compound & space group & case & method & remark & result & experiment \\
\hline
hcp scandium & - & - & PBE & - & minimum optical phonon frequency ω$_{min}$ at the Γ point (imaginary modes negative) 131.5 cm^-1 & - \\
AsCaMg$_2$Sb & No. 164 & 2/2 superlattice & PET-OMAD-S (machine-learned potential) & - & formation energy -0.82 eV atom⁻¹ & - \\
FeP$_2$ (iron diphosphide) & No. 58 & constrained to the RuP$_2$ lattice & PBEsol & - & calculated E$_g$ (direct) 0.461 eV & - \\
beta-Sn & I41/amd & - & PBEsol & - & lattice constant a 5.825 Å; cell parameter along the c axis 3.167 Å; calculated density 7.338 g/cm³; ⟨d$_{NN}$⟩ 3.018 Å; smallest first-neighbour distance of tin 3.018 Å; longest Sn bond length in the first coordination shell 3.167 Å & a = 5.83, c = 3.182 Å (β-Sn, polycrystal, matrix phase in melt-spun Sn-3.5Ag alloy, X-ray diffraction), density = 7.3 g/cm³ (A5, 298 K) \\
HfZr2CN2 & P-3m1 & on the lattice of HfNb2CN2 & r2SCAN & - & bulk resistivity × MFP, c direction 10.34 10⁻¹⁶ Ω m² & - \\
B2 GaRu & - & - & MACE-MPA-0 (machine-learned potential) & - & bulk modulus B$_0$ 189 GPa & - \\
Sc$_3$GaN$_4$ (scandium gallium nitride) & No. 139 & - & PBEsol & - & cell volume per atom 10.8 Å^3/atom & - \\
TiNbCu$_2$ intermetallic & No. 187 & - & r2SCAN & - & bulk resistivity × MFP, c direction 12.43 10⁻¹⁶ Ω m² & - \\
K$_2$PdBr$_4$ (potassium tetrabromopalladate(II)) & No. 123 & - & PET-OMAD-S (machine-learned potential) & without LO-TO splitting & maximum zone-center phonon frequency (no LO-TO splitting) 256 cm^-1 & highest zone-centre phonon = 254 cm⁻¹ (powder, far-infrared spectrum) \\
magnesium aluminate spinel & No. 227 & -4.5% (001) biaxial strain, out-of-plane dimension fixed & PBEsol & - & ⟨d$_{NN}$⟩ 1.865 Å; smallest first-neighbour distance of oxygen 1.864 Å; longest O bond length in the first coordination shell 1.890 Å & - \\
InScN2 & P-4m2 & - & LDA & - & Debye temperature from elastic constants 397.2 K & - \\
TlBiTe$_2$ (thallium bismuth telluride) & No. 166 & - & PET-OMat-S (machine-learned potential) & - & formation energy -0.31 eV atom⁻¹ & - \\
K2NiF4-type F$_4$K$_2$Mg & - & - & r2SCAN & - & minimum optical phonon frequency ω$_{min}$ at the Γ point (imaginary modes negative) 120.4 cm^-1 & - \\
AuCu3-type In$_3$Y & - & -4.5% (001) biaxial strain, out-of-plane dimension fixed & PET-OMat-S (machine-learned potential) & - & energy relative to the unstrained structure 40.07 meV atom⁻¹; average of the two in-plane principal stresses (tension taken as positive) -6.431 GPa & - \\
sphalerite (zinc sulfide) & - & ε_[110] = -1%, uniaxial & MACE-MPA-0 (machine-learned potential) & - & energy relative to the unstrained structure 0.539 meV atom⁻¹; applied uniaxial stress (σ > 0 for tension) -0.857 GPa & - \\
TiCl$_2$ (titanium dichloride) & No. 225 & - & HSE06+D3(BJ) & - & largest atomic spin magnetic moment 1.616 μB & - \\
Sc$_3$RhAu$_2$ intermetallic & No. 164 & - & LDA & - & density of states N(E) averaged over approximately E$_F$ ± 0.4 eV 0.701 states/eV per atom & - \\
half-Heusler NiSbSc & - & -0.5% biaxial strain parallel to (111) & HSE06 & - & calculated band gap E$_g$ 0.38 eV & unstrained NiSbSc (F-43m): band gap = 0.38 eV (Arrhenius fit of resistivity) \\
B$_3$GaP$_4$ & No. 215 & - & PBEsol & - & bulk modulus B$_0$ 139 GPa & - \\
frankdicksonite (barium fluoride) & - & -1% biaxial strain parallel to (111) & LDA & - & calculated band gap E$_g$ 6.55 eV & unstrained BaF2 (Fm-3m): band gap = 10.6 eV (probably a direct gap, at 298 K, by two-photon absorption) \\
CoTe (cobalt(II) telluride) & No. 194 & - & HSE06 & - & calculated band gap E$_g$ 0.00 eV & - \\
AlB2-type hafnium diboride & - & at 10 GPa & PET-OMAD-S (machine-learned potential) & without LO-TO splitting & maximum zone-center phonon frequency (no LO-TO splitting) 810 cm^-1 & - \\
MgHgS$_2$ (magnesium mercury sulfide) & No. 115 & -2% biaxial strain parallel to (001) & PBEsol & - & bulk modulus B$_0$ 62 GPa & - \\
fcc copper & - & -1.6% biaxial strain parallel to (001) & EAM (force field) & - & energy relative to the unstrained structure 2.405 meV atom⁻¹; average of the two in-plane principal stresses (tension taken as positive) -2.131 GPa & - \\